DFT results

Ag2ZnSiTe4 [I-42m] by HSE06 => computed electronic band gap 0.95 eV
AgMo₇Se₁₆ [#8] by HSE06 => computed electronic band gap 0.64 eV
ordered GeSe₀.₂S₀.₈ [#14] by HSE06 => computed electronic band gap 1.60 eV
Tm₂MgTiO₆ [#14] by HSE06 (remark: 4f levels left out) => computed electronic band gap 4.99 eV
Bi3AsS3 [P21/m] by r2SCAN+rVV10 (remark: without spin-orbit coupling) => computed electronic band gap 0.55 eV
AgPbBiTe3 [Imm2] by r2SCAN+rVV10 => computed electronic band gap 0.00 eV; vs experiment: AgPbBiTe3 (cubic, Fm-3m): band gap 0.28 eV
Al₂SeO₆ [#58] by G0W0 with spin-orbit coupling => computed electronic band gap 5.95 eV
CaAg₇(P₂O₇)₄ [#5] by r2SCAN => computed electronic band gap 0.58 eV
BiAuO₂ [#63] by r2SCAN => computed electronic band gap 0.88 eV
SrSiN2 [P21/c] by an optimally tuned hybrid with spin-orbit coupling => computed electronic band gap 4.72 eV; vs experiment: band gap 4.2 eV (powder, diffuse reflectance)
Ti₈Ru₇Al₁₅ [#44], NSP calculation by r2SCAN => computed electronic band gap 0.00 eV
ordered Cu₂Hg₀.₈₇₅Zn₀.₁₂₅GeS₄ [#8] by r2SCANh => computed electronic band gap 1.13 eV